In2AsBi (I-42d, tetragonal) by DFT (r2SCAN) => density ρ 6.435 g/cc, mean nearest-neighbor separation 2.727 angstrom, a-axis length 6.441 angstrom, lattice parameter c 12.78 angstrom, mean distance d_avg of the 4 nearest atoms from the In site 2.786 angstrom
LaNiGe2 (R-3m, rhombohedral) by hybrid DFT (HSE06) => enthalpy of formation -0.77 eV/atom
PbTi2SnO6 (Amm2) by DFT (LDA) (remark: doubtful: it relaxed to a cell whose proportions differ from the given one's by over 8%; without LO-TO splitting) => highest optical phonon frequency at Γ 835 cm^-1
Y4Ru3In (P4/mmm, tetragonal) by DFT (r2SCAN) => atomic volume 21.2 A^3/atom
HfAlC2 (P4/mmm, tetragonal), uniaxial strain ∥ [001]: -1.2% by vdW-DF-cx => average DOS within approximately ±0.2 eV of the Fermi level 0.594 states/eV per atom, avg. Fermi velocity vF 4.441 10⁵ m/s, strain energy per atom 1.666 meV/atom, uniaxial stress (+ tensile, − compressive) -3.970 GPa
Ge5Sn (Imm2, orthorhombic) by hybrid DFT (HSE06) => atomic volume 24.8 A^3/atom
Hf4N (Pm-3m, cubic), -2.25% uniaxial deformation along [001], cell otherwise fixed by DFT (PBEsol) => lowest zone-center optical phonon frequency (negative if imaginary) 122.2 cm^-1
orthorhombic mercury monoxide, under biaxial strain of -2% in the (001) plane by PBEsol+D3(BJ) (remark: doubtful: it relaxed to a cell whose proportions differ from the given one's by over 8%) => atomic volume 14.1 A^3/atom; vs experimental value: unstrained HgO (Pnma): volume = 16.07 Å³/atom (diffraction)
Th3P4-type trizirconium tetranitride, under biaxial strain of -1% in the (001) plane by hybrid DFT (HSE06) (remark: without LO-TO splitting) => highest optical phonon frequency at Γ 695 cm^-1
ScIn2BN4 (C2/m, monoclinic) by PBE0-1/3 => computed VBM–CBM gap 2.43 eV
KGaSi (P6_3/mmc, hexagonal) by PET-MAD-S 1.6+D3(BJ) (machine-learned potential) => compression modulus 38 GPa
Pd5In (R32, rhombohedral) by PET-MAD-S 1.6 (machine-learned potential) => compression modulus 151 GPa
seleninyl difluoride (P2_1/m, monoclinic), 4 GPa by PET-OMat-S+D3(BJ) (machine-learned potential) (remark: without LO-TO splitting) => highest optical phonon frequency at Γ 990 cm^-1
CsLaTe2 (R3m, rhombohedral), uniaxial strain ∥ [11-20]: +2.4% by DFT (PBEsol) => computed VBM–CBM gap 1.61 eV
magnesium germanium diphosphide (I-42d, tetragonal) by hybrid DFT (HSE06) => computed VBM–CBM gap 2.13 eV; vs experimental value: MgGeP2 (sphalerite, F-43m): band gap = 2.0 eV
Mg5ZnO6 (P-6m2, hexagonal) by PET-OMAD-S (machine-learned potential) => average lattice thermal conductivity at 300 K 27.77 W/m·K, κL perpendicular to c at 300 K 25.48 W/m·K, c-axis phonon thermal conductivity κph at T = 300 K 32.37 W/m·K, isotopically pure lattice thermal conductivity κ_pure at 300 K, averaged over x, y and z 28.88 W/m·K
Be2TeSe (Cmmm, orthorhombic) by PET-MAD-S 1.6 (machine-learned potential) => enthalpy of formation -0.62 eV/atom
Ti2Ru (P4/mmm, tetragonal) by rev-vdW-DF2 => average DOS within approximately ±0.2 eV of the Fermi level 0.888 states/eV per atom
CaCu2SeS (C2/m, monoclinic) by DFT (r2SCAN) => direction-averaged hole mass mh (harmonic mean) 0.387 mₑ, highest phonon frequency at q = 0 for the cell used in the calculation 285.2 cm^-1, excess enthalpy over a mechanical mixture of P-3m1 CaCu2S2 and P-3m1 CaCu2Se2 2.901 meV/atom
BiAsOS2 (Ima2, orthorhombic) by rev-vdW-DF2 (remark: doubtful: it includes the strain energy of another functional's geometry) => enthalpy of formation -0.52 eV/atom
Pt3Cu (P6_3/mmc, hexagonal) by hybrid DFT (HSE06) => computed VBM–CBM gap 0.00 eV
MoCu (Amm2, orthorhombic) by DFT (PBEsol) => atomic volume 13.5 A^3/atom
Ca3Sc2O6 (I4/mmm, tetragonal) by DFT (PBEsol) => enthalpy of formation -3.16 eV/atom
TaSe2H (R3m), on the lattice of TaS2H by HSE06+D3(BJ) => computed VBM–CBM gap 1.81 eV